Simulation summary

Compound	Symmetry	Case	Theory	Remark	Result	expt.
SnCN2H5Br3	Amm2	-	PBEsol	-	V/N 17.4 Å^3/atom	-
tungsten phosphide WP	P63mc	-	PBE	-	formation energy per atom 0.10 eV atom⁻¹	-
hafnium zirconium niobium oxide HfZr2NbO8	Pmm2	+2% biaxial strain in the (001) plane, other dimensions held	MACE-MPA-0 (machine-learned potential)	-	strain energy 15.82 meV atom⁻¹; mean biaxial stress (tension positive) 10.60 GPa	-
Mg3ZnO4	Cmmm	+2.4% biaxial strain in the (001) plane	PBE	-	V/N 10.1 Å^3/atom	-
intermetallic Mn3PtZn4	Cmmm	spins alternating (100) planes	PBE	-	magnetization M 0.00 μ_B/atom	-
C1 Hf1 N5 Ti5	Cm	-1% uniaxial strain along [100]	BLYP	-	average DOS within approximately ±0.4 eV of the Fermi level 0.372 states/eV per atom	-
Ti	Im-3m	at 2 GPa	PET-MAD-S 1.6 (machine-learned potential)	-	relative enthalpy ΔH vs. the P6/mmm polymorph 150.0 meV atom⁻¹	-
SnGeSe2	-	sheet, +3.2% uniaxial strain in its plane, at right angles to a shortest lattice vector, other dimensions held	PBEsol	-	nearest-neighbor distance averaged over all atoms 2.597 Å; thickness t measured between outermost atomic centres 2.658 Å; d_min(Se–first shell) 2.517 Å; longest Se bond length in the first coordination shell 3.154 Å	-
ordered Ge0.25Si0.75O2	Cmmm	-0.75% uniaxial strain along [010]	PBE	-	electron band mass 0.40 m_0	-
ordered Ga0.5Al0.5P	P3m1	-	PET-OMat-S (machine-learned potential)	-	V/N 20.9 Å^3/atom	-
tin hafnium zirconium oxide Sn2HfZrO6	Fm-3m	-	LAK	-	calculated energy band gap 2.33 eV	-
Si clathrate VIII	-	at 1 GPa	SCC-DFTB (tight binding)	-	calculated lowest direct bandgap 2.811 eV	Si (phase not stated) at ambient pressure: smallest direct gap 3.4 eV (4 K)
intermetallic Ag2CuSn	Pm	-0.8% uniaxial strain along [010]	rev-vdW-DF2	-	average DOS within approximately ±0.4 eV of the Fermi level 0.258 states/eV per atom	-
B4 MgS	-	-	PBE	without LO-TO splitting	highest Γ-point phonon frequency 328 cm-1	MgS (Fm-3m): highest zone-centre phonon 240 cm⁻¹ (infrared spectroscopy)
intermetallic W2Co2CuAl3	Pmmm	-	r²SCAN+rVV10	-	average DOS within approximately ±0.2 eV of the Fermi level 0.754 states/eV per atom	-
yttrium hydride YH3	Pm-3m	-	PBE	-	Hill-averaged shear modulus GH 14.67 GPa; Young's modulus (Voigt–Reuss–Hill average) 38.70 GPa; single-crystal elastic constant C11 99.15 GPa; single-crystal elastic constant C12 3.90 GPa; single-crystal elastic constant C44 4.76 GPa	-